Simulation summary

At the PBE level, an Ag-on-Cu substitution (site 1 of 2) in Cu<sub>2</sub>GaInSe<sub>4</sub> in I-4, tetragonal (1 in 8) shows a unit-cell parameter a of 5.807 Å, a unit-cell edge length c of 11.62 Å, an average nearest-neighbor distance at the 4-coordinate dopant site of 2.618 Å and a ΔV/V (per-atom volumes) of 1.590 %.
According to MACE-MPA-0 (machine-learned potential), SrPbBa2Ti4O12 in I4/mmm has a Γ-point frequency of the computational cell's topmost phonon branch of 744.9 1/cm.
According to PBEsol, δ-AuSn has a volume of 22.5 Å³/atom. Measurements on it find a volume of 22.35 Å³/atom (diffraction).
According to optB88-vdW, a (10-10) slab of cadmoselite (CdSe) (11.2 Å film) has an ionization potential (IP) of 5.85 eV. Experiment gives CdSe (P63mc) an ionisation energy of 6.65 eV.